First-principles data

Within DFT (PBEsol), rock-salt CsF (Fm-3m) (at 3 GPa) is found to have a C44 of 5.83 GPa, a Poisson's ratio νH in the Hill approximation of 0.363, a speed of sound (longitudinal, polycrystalline) of 3.312 km/s, a vt (polycrystal) of 1.537 km/s and a θD from the mean sound velocity of 178.3 K. Measurements on CsF (Fm-3m) at ambient pressure find a Poisson's ratio of 0.318 (Voigt-Reuss-Hill average of Haussühl's measured elastic constants) and a Debye temperature of 245 K. Measurements on CsF (NaCl structure, Fm-3m) at ambient pressure find a C44 of 7.03 GPa.
Zn₂STe (P3m1) was studied in DFT (PBEsol), where its C33 equals 121.1 GPa, its C44 equals 21.67 GPa, its Poisson's ratio νH in the Hill approximation equals 0.308, its speed of sound (longitudinal, polycrystalline) equals 4.323 km/s, its vt (polycrystal) equals 2.277 km/s and its θD from the mean sound velocity equals 264.9 K.
Within DFT (PBEsol), Mg₄Te₃Se (Cm) is found to have a K0 of 38 GPa.
K4BrF3 (Pm-3m) was studied in DFT-LDA, where its mean atomic volume equals 22.5 Å³ per atom.